DFT results

We ran PBEsol on LiC (Immm) and found that its theoretical smallest valence-to-conduction band gap at the same k-point is 3.416 eV. In experiments on unstrained SiO2 (P42/mnm), the optical gap is 8.75 eV (single crystal, 290 K, optical absorption threshold). When α-quartz SiO2 (P3_221) (uniaxial strain ∥ [0001]: -2%) is calculated with WC, the theoretical smallest valence-to-conduction band gap at the same k-point is 6.027 eV. We ran PBE+D3(BJ) on In3GaSe3S (P3m1) (-0.8% biaxial strain in the (0001) plane) and found that its theoretical smallest valence-to-conduction band gap at the same k-point is 0.591 eV. We ran HSE06@PBE on Li7TaS6 (R3) and found that its theoretical smallest valence-to-conduction band gap at the same k-point is 2.388 eV. When ordered Cd0.5Mg0.5Te (P3m1) is calculated with HSE06@PBE, the theoretical smallest valence-to-conduction band gap at the same k-point is 2.111 eV. We ran HSE06 on In2SeS (P-3m1) (-3% biaxial strain in the (0001) plane) and found that its theoretical smallest valence-to-conduction band gap at the same k-point is 1.768 eV. When ordered Hf0.75Zr0.25O2 (Cmmm) is calculated with SCAN, the theoretical smallest valence-to-conduction band gap at the same k-point is 3.941 eV. We ran HSE06@PBE on Ga2AlP3 (P3m1) and found that its theoretical smallest valence-to-conduction band gap at the same k-point is 2.838 eV. We ran B3LYP on ilmenite KSbO3 and found that its theoretical smallest valence-to-conduction band gap at the same k-point is 5.057 eV. Measurements on ZnS (F-43m) find a band gap of 3.8 eV (zincblende, direct). We ran GW (G₀W₀@PBE) on zinc-blende ZnS and found that its theoretical smallest valence-to-conduction band gap at the same k-point is 3.160 eV. When MgCdZnO3 (P3m1) (+1% biaxial strain parallel to (0001), zero out-of-plane strain) is calculated with PBE+D3(BJ), the theoretical smallest valence-to-conduction band gap at the same k-point is 0.168 eV. We ran r2SCAN+D3(BJ) on TaMo2ReS8 (Pmm2) (-1.5% biaxial strain parallel to (010), zero out-of-plane strain) and found that its theoretical smallest valence-to-conduction band gap at the same k-point is 1.570 eV. We ran PBEsol on Sn2Ge2SeTe3 (Cm) (+1.5% uniaxial strain along [001]) (remark: doubtful: the gap is so narrow that the bands may be crossed or inverted) and found that its theoretical smallest valence-to-conduction band gap at the same k-point is 0.376 eV. When ordered Cd0.75Zn0.25S (P-43m) (strained +4.5% in shear between [001] and [110]) is calculated with PBEsol+SOC, the theoretical smallest valence-to-conduction band gap at the same k-point is 1.083 eV. We ran PBEsol0 on LaBiSc2O6 (P-3m1) and found that its theoretical smallest valence-to-conduction band gap at the same k-point is 4.081 eV. When InAlSe3 (Cm) is calculated with PBE+D3(BJ), the theoretical smallest valence-to-conduction band gap at the same k-point is 1.254 eV.